Task: estimate the LDA result for tetragonal NbRh4Al5 (space group P4/mmm, No. 123).
Answer: energy of formation -0.95 eV/atom

Q: What does r2SCAN give for monoclinic Ca2MoO5 (space group C2, No. 5) (-2.25% biaxial strain in the (001) plane)?
A: The energy relative to the unstrained cell is 6.306 meV/atom and the mean in-plane stress, positive in tension is -2.731 GPa.

Task: estimate the r2SCAN result for orthorhombic Hf2ZrVN4 (space group Pmmm, No. 47) (on the lattice of Hf2ZrTiN4).
Answer: mean distance to the nearest neighbour 2.216 Å and mean distance from the V site to its 6 nearest neighbours 2.218 Å

Q: What does WC give for cubic tricopper phosphide (Cu3P) (space group Pm-3m, No. 221) (remark: doubtful: the cell is unstable against strain in DFT)?
A: The elastic constant C11 is 191.1 GPa, the elastic constant C12 is 11.23 GPa and the elastic constant C44 is -5.11 GPa.

Q: What does PBEsol give for tetragonal ZrRu2N (space group P4/nmm, No. 129)?
A: The volume is 12.9 Å³/atom.

Task: estimate the PBEsol result for rhombohedral Al7PAs6 (space group R3m, No. 160).
Answer: mean electron mass 0.32 m_e

Q: What does HSE06 give for tetragonal Fe2AlS2 (space group I4/mmm, No. 139) (on the lattice of Fe2TlS2)?
A: The density of states within about 0.2 eV of the Fermi level is 0.202 states/eV per atom.

Q: What does PBEsol give for MoIr2Co (space group Ama2) (+3% uniaxial strain along [100], other dimensions held)?
A: The density of states within about 0.2 eV of the Fermi level is 0.750 states/eV per atom, the spin polarisation near the Fermi level is 5.08 %, the largest spin moment on one atom is 0.634 μB, the energy relative to the unstrained cell is 20.77 meV/atom and the uniaxial stress, positive in tension is 16.00 GPa.

Q: What does r2SCAN give for rhombohedral TlUF6 (space group R-3, No. 148)?
A: The largest spin moment on one atom is 1.102 μB.

Experimentally, Ti3Au (Pm-3n) has a volume of 16.54 Å³/atom (diffraction).
Q: What does r2SCAN give for β-Ti3Au (space group Pm-3n, No. 223)?
A: The volume is 16.5 Å³/atom.

Task: estimate the LDA result for tetragonal CdPb4Se5 (space group I4/mmm, No. 139) (remark: doubtful: the gap is so narrow that the bands may be crossed or inverted).
Answer: calculated band gap 0.08 eV

Task: estimate the SevenNet-l3i5 (machine-learned potential) result for tetragonal Re3P (space group I-4, No. 82).
Answer: volume 14.1 Å³/atom

Task: estimate the HSE06+D3(BJ) result for trigonal BiSF (space group P3m1, No. 156).
Answer: calculated smallest direct gap 2.217 eV

Q: What does r2SCAN give for Cs3LiPd2H4 (space group Amm2) (remark: without LO-TO splitting)?
A: The top optical phonon is 1748 cm-1.

Task: estimate the MS-PBEl result for trigonal BaZrPd2Sb2 (space group P-3m1, No. 164) (+1.5% biaxial strain in the (0001) plane).
Answer: density of states within about 0.2 eV of the Fermi level 0.541 states/eV per atom, energy relative to the unstrained cell 6.092 meV/atom and mean in-plane stress, positive in tension 2.490 GPa

Task: estimate the r2SCAN result for tetragonal CuAsN2 (space group I-42d, No. 122).
Answer: shear modulus (Hill average) 72.98 GPa, Young's modulus (Hill average) 191.7 GPa, elastic constant C11 227.9 GPa, elastic constant C12 138.8 GPa, elastic constant C13 140.7 GPa and elastic constant C33 247.4 GPa

Q: What does WC give for tetragonal TiZnIn2 (space group P4/mmm, No. 123)?
A: The elastic Debye temperature is 345.3 K.

Q: What does DSH give for Mg2PN3 (space group Cmce)?
A: The calculated smallest direct gap is 5.183 eV.

Task: estimate the PBEsol result for AgIrS2 (space group P-3m1).
Answer: volume 16.9 Å³/atom

Task: estimate the MACE-MPA-0 (machine-learned potential) result for SrCuMg2F8 (space group Cmmm).
Answer: lowest optical phonon at the zone centre (negative if imaginary) 62.32 cm⁻¹

As measured, unstrained HgSe (F-43m) has a refractive index of 3.46 (at 589 nm).
Q: What does HSE06+D3(BJ) give for cinnabar-type mercury(II) selenide (+1.2% shear strain between [11-20] and [1-100])?
A: The onset of strong absorption (10 per μm) is 2.662 eV, the reflectance at 589 nm is 31.43 %, the refractive index at 589 nm is 3.546, the extinction coefficient at 589 nm is 0.133, the refractive index at 193 nm is 1.230 and the extinction coefficient at 193 nm is 2.066.

Task: estimate the r²SCAN+D3(BJ) result for monoclinic Ga2STe2 (space group C2/m, No. 12).
Answer: volume 30.2 Å³/atom

As measured, Mg2Al2Se5 (P-3m1) at ambient pressure has a = 3.88 Å.
Task: estimate the HSE06+D3 result for trigonal Mg2Al2Se5 (space group P-3m1, No. 164) (at 2 GPa).
Answer: lattice constant a 3.819 Å, lattice constant c 15.70 Å, density 4.167 g/cm³, mean distance to the nearest neighbour 2.432 Å, shortest distance from Se to its first shell of neighbours 2.269 Å and longest distance from Se to its first shell of neighbours 2.704 Å

Q: What does r2SCAN give for rhombohedral Cu4Ag3In3Sn2 (space group R3m, No. 160) (on the lattice of Au4Ag3In3Sn2)?
A: The density of states within about 0.4 eV of the Fermi level is 0.358 states/eV per atom.